Formula & Space group & System & Theory & Remark & Maximum zone-center phonon frequency (no LO-TO splitting) [cm-1] & experimental value \\
\hline
BiSbO4 & I41/amd & - & PBEsol & without LO-TO splitting & 759 & BiSbO4 (C2/c): highest zone-centre phonon = 783 cm⁻¹ (powder, Raman) \\
Nb3Cr & C2/m & - & PBEsol & without LO-TO splitting & 258 & - \\
CsTaCl6 & F-43m & - & PET-OMat-S (machine-learned potential) & without LO-TO splitting & 359 & - \\
NiAgCu2Al6 & P3m1 & - & PET-OMat-S (machine-learned potential) & without LO-TO splitting & 353 & - \\
YbH$_4$As$_2$ & I4$_1$/amd & - & MACE-MPA-0 (machine-learned potential) & without LO-TO splitting & 2168 & - \\
tetragonal CaTiO$_3$ perovskite & - & [110] axis strained uniaxially by -1.5% & rigid-ion Morse (force field) & without LO-TO splitting & 906 & - \\
Nb$_3$Cr$_3$Ge$_2$ & R32 & - & PET-OMat-S (machine-learned potential) & without LO-TO splitting & 272 & - \\
Ba$_2$Zn$_7$Al & P$\bar{4}$m2 & - & PET-OMat-S (machine-learned potential) & without LO-TO splitting & 217 & - \\
Au4Cu3Hg & I4/mmm & - & PBEsol & without LO-TO splitting & 198 & - \\
Mg$_3$Ga$_3$Si$_2$SbO$_{14}$ & P321 & - & MACE-MPA-0+D3(BJ) (machine-learned potential) & without LO-TO splitting & 978 & - \\
HgMgTe$_2$ & P3m1 & - & PBEsol & without LO-TO splitting & 243 & - \\
TaCu & P21/m & - & HSE06 & without LO-TO splitting & 245 & - \\
ZrPdCuIn & F$\bar{4}$3m & - & PBEsol & without LO-TO splitting & 181 & - \\
CrPd5As & P4/mmm & - & PET-OMat-S (machine-learned potential) & not the ground state; without LO-TO splitting & 243 & - \\
AgCu$_2$AsSe$_3$S & Cm & - & MACE-MPA-0 (machine-learned potential) & without LO-TO splitting & 264 & - \\
HfSnS$_2$Se$_2$ & Cm & - & optB88-vdW & without LO-TO splitting & 308 & - \\